DFT results

Formula & Symmetry & Case & Method & Remark & Result & lab value \\
\hline
β-Ti3Au & Pm-3n & - & BEEF-vdW & - & total magnetic moment per atom 0.00 Bohr magnetons per atom & - \\
cubic Laves phase LuIr2 & - & - & DFT (LDA) & - & lattice constant a 7.373 Å & a = 7.46 Å (diffraction) \\
rocksalt YbP & - & - & SCAN & - & Yb spin moment 0.38 μ_B & ordered moment 0.79 μB (for Yb) \\
rocksalt AgBr & Fm-3m & - & DFT-r2SCAN & - & electronic part of the relative permittivity (εel) 5.22 & electronic permittivity 4.6 (table mostly at 300 K) \\
K2SiO3 & P21/c & - & rVV10 & - & E_f -2.46 eV/atom & K2SiO3 (orthorhombic): formation enthalpy -1542 kJ/mol \\
Na2Ti6O13 & C2/m & - & B3LYP & - & theoretical smallest direct band-gap energy Eg,dir 4.86 eV & band gap 3.5 eV (powder) \\
EuMg2Sb2 & P-3m1 & - & r²SCAN+D3 & - & E_f -0.92 eV/atom & - \\
Cs2Hg3I8 & Cm & - & HSE06+D3 & it relaxed far from the starting structure & theoretical smallest direct band-gap energy Eg,dir 2.63 eV & - \\
EuB6 & Pm-3m & - & r²SCAN, at 300 K with vibrations & - & V/N 10.4 Å3/atom & volume 10.51 Å³/atom (diffraction) \\
CsSmGeSe4 & P212121 & - & revPBE+D3 & - & E_f -1.16 eV/atom & - \\
Pd3P2S8 & P-3m1 & - & PBE0 & - & theoretical E_gap 3.44 eV & band gap 2.0 eV (trigonal layered kagome, single crystal, optical transmittance) \\
L12 Cu3Au & Pm-3m & - & r²SCAN+D4 & - & bulk modulus B0 168 GPa & bulk modulus 152 GPa \\
CrOCl & Pmmn & - & r²SCAN+U+rVV10 & - & Cr spin moment 2.46 μ_B & - \\
inverse spinel CoFe2O4 & Imma & - & PBE0 & - & E_f -1.73 eV/atom & CoFe2O4 (cubic, Fd-3m): formation enthalpy -1088.7 kJ/mol (298 K) \\
CeSn3 & Pm-3m & - & r²SCAN+rVV10 & - & Ce spin moment 0.95 μ_B & - \\
orthorhombic ZnGeN2 & Pna21 & - & vdW-DF2 & - & lattice constant a 5.630 Å; b 6.630 Å; unit cell dimension c 5.370 Å & a = 5.467, b = 6.446, c = 5.191 Å (powder XRD, on the paper's own axes) \\
Cs3Cu2I5 & Pnma & - & DFT-r2SCAN & - & V/N 43.7 Å3/atom & volume 42.61 Å³/atom (diffraction) \\
NaCl-type LiH & - & on the r2SCAN structure & QSGW with the vertex & - & theoretical smallest direct band-gap energy Eg,dir 5.59 eV & - \\
HfAg & P4/nmm & - & BEEF-vdW & - & lattice constant a 3.447 Å; unit cell dimension c 6.726 Å & - \\
CsSbSe2 & P21/c & - & HSEsol & - & theoretical smallest direct band-gap energy Eg,dir 2.20 eV & - \\
Rh & Fm-3m & - & r²SCANh & - & isotropic shear modulus 174 GPa; polycrystalline Young's modulus E 436 GPa; Poisson coefficient ν in the isotropic approximation 0.255; c11 473 GPa; c12 208 GPa; c13 208 GPa & shear modulus 150 GPa (298 K), Young's modulus 372 GPa (fcc), Poisson's ratio 0.26 (fcc), C11 413 GPa (fcc, 300 K), C12 194 GPa (single crystal) \\
BaEu2ZnO5 & Pnma & - & RPBE & - & Eu spin moment 6.06 μ_B & - \\
MnP-type RhGe & - & - & optB86b-vdW & - & V/N 15.2 Å3/atom & volume 15.01 Å³/atom (diffraction) \\
wurtzite BeO & P63mc & - & RPBE & - & c33 439 GPa; c44 134 GPa; c66 151 GPa & C33 494 GPa (bromellite), C44 147.7 GPa (wurtzite, 298 K, ultrasonic), C66 152 GPa (single crystal) \\